Simulation summary

## Cr2MnTa (F-43m)
BEEF-vdW results
V/N: 13.0 A^3/atom

## HfSn2 (Cmcm)
optPBE-vdW results
mean density of states in a window of roughly ±0.2 eV centred on E_F: 0.391 states/eV per atom

## lithium zinc phosphide (P6_3mc)
DD-r2SCANH results
calculated energy gap: 2.10 eV
experiment: LiZnP (F-43m): band gap = 2.04 eV (optical measurement at room temperature)

## MgCdSi2P4 (I-4)
LDA results
formation energy from the elements: -0.30 eV/atom